First-principles data

Fe-Ni compound Fe7Ni (Pmmm), -2.25% biaxial strain parallel to (001) / PBEsol / calculated VBM–CBM gap 0.00 eV
H-type La2Si2O7, uniaxial strain ε = +1.6% along [010] / DD-RSH-CAM / calculated VBM–CBM gap 8.55 eV
NaIn4I5 (R-3m), +3.6% biaxial strain in the (0001) plane / r²SCAN+rVV10 / strain energy per atom 3.789 meV per atom / mean in-plane normal stress in the tension-positive convention 0.416 GPa
In2PbCl2Br2 (C2/m), +2.4% biaxial strain in the (001) plane, other dimensions held / r²SCAN+rVV10 / average nearest-neighbour interatomic distance 3.010 Å / d_min(Pb–first shell) 2.917 Å / longest center-to-vertex distance in the Pb coordination polyhedron 3.037 Å
lithium aluminum oxide LiAlO2 (P63/mmc) / PBEsol / average volume per atom 9.8 Å³/atom; vs measured: LiAlO2 (P41212): volume = 10.43 Å³/atom (345 K, diffraction)
magnesium lanthanum iridium germanide MgLaIrGe2 (C2) / PBEsol / density of states N(E) averaged over approximately E_F ± 0.4 eV 0.439 states/eV per atom / ΔE vs. I-4m2 order 13.45 meV per atom
strontium rhodium oxide SrRh2O6 (P-31m) / TM (remark: doubtful: the average over energy may be far from the value at the Fermi level itself, and can even change the other way) / density of states N(E) averaged over approximately E_F ± 0.2 eV 0.715 states/eV per atom
Li2CdSiSe3Te (Cm), at a pressure of 0.5 GPa / HSE06 / calculated VBM–CBM gap 2.39 eV